First-principles data

| crystal | symmetry | system | method | result | measured |
|---|---|---|---|---|---|
| stannite CoCu2SiS4 | - | +0.8% biaxial strain in the (001) plane | r2SCAN | unit-cell parameter a 5.227 Å; lattice parameter c 10.33 Å; D_calc 4.028 g cm⁻³; average nearest-neighbor distance 2.207 Å; shortest S–neighbor distance in the first coordination shell 2.158 Å; longest S–neighbour distance in the first coordination sphere 2.311 Å | unstrained CoCu2SiS4 (I-42m): a = 5.269, c = 10.336 Å (295 K, powder XRD); unstrained CoCu2SiS4 (tetragonal, I-42m): density = 3.9764 g/cm³ (calculated from X-ray cell) |
| hexagonal cadmium sulfide | - | - | PBEsol | VRH shear modulus G 17.32 GPa; VRH Young's modulus 47.51 GPa; stiffness matrix element C11 86.06 GPa; stiffness matrix element C12 52.73 GPa; stiffness matrix element C13 45.41 GPa | shear modulus = 15 GPa (hexagonal, 293 K, polycrystal average from single-crystal data), Young's modulus = 41 GPa (polycrystal, 298 K), C11 = 90.7 GPa, C12 = 50.4 GPa (greenockite, single crystal, 298 K, constant electric field), C13 = 47.5 GPa (hexagonal, single crystal, 298 K) |
| YScAl2N4 | Pmm2 | - | LDA | CBM effective mass 0.34 m0 | - |
| 4H-carbon | - | - | PET-OMat-S (machine-learned potential) | stiffness matrix element C44 463.1 GPa; Poisson's ratio from the Hill-averaged bulk and shear moduli 0.073; theoretical Vickers hardness (Hv, empirical model) 76.38 GPa; longitudinal sound speed in the polycrystalline material 17.75 km s⁻¹; transverse elastic wave velocity in the polycrystal 12.04 km s⁻¹; Debye temperature from elastic constants 2187 K | C (diamond, Fd-3m): Poisson's ratio = 0.07 (298 K), Knoop hardness = 8000 kgf/mm² (natural), longitudinal speed of sound = 18200 m/s (natural diamond), transverse speed of sound = 12.3 km/s (derived from measured elastic constants), Debye temperature = 2230 K (limit as T approaches 0 K) |
| tetragonal Al2ScLaO6 | P4/mmm | - | PBE0 | calculated lowest direct bandgap 4.762 eV | - |
| GeSnI4 | - | sheet | PBE | ionization potential (IP) 5.82 eV | - |
| orthorhombic NiCoFe2 | Pmmm | +2% biaxial strain in the (100) plane | MACE-MPA-0 (machine-learned potential) | strain energy Es 7.601 meV/atom; avg. in-plane stress (+ = tension) 5.329 GPa | - |
| orthorhombic Pt4GeSi3 | Pmc21 | -2% uniaxial strain along [010] | r2SCAN | longest Ge–neighbour distance in the first coordination sphere 2.946 Å; ⟨ε⊥⟩ 0.706 % | - |
| BaMgZrTiO6 | F-43m | - | PBEsol | CBM effective mass 0.35 m0 | - |
| SiGe | I-4m2 | - | PBEsol | DOS within ~0.2 eV of EF 0.373 states/eV per atom; mean magnitude of the group velocity on the Fermi surface 12.96 10⁵ m/s | - |
| NaLaZr2O6 | P4/mmm | at 12 GPa | PBE | unit-cell parameter a 4.010 Å; lattice parameter c 8.226 Å; D_calc 5.527 g cm⁻³; average nearest-neighbor distance 2.178 Å; shortest La–neighbor distance in the first coordination shell 2.685 Å; longest La–neighbour distance in the first coordination sphere 2.836 Å | - |
| HfNbC2 | P4/mmm | +1.6% biaxial strain in the (100) plane, other dimensions held | WC | DOS within ~0.2 eV of EF 0.317 states/eV per atom; mean magnitude of the group velocity on the Fermi surface 6.796 10⁵ m/s | - |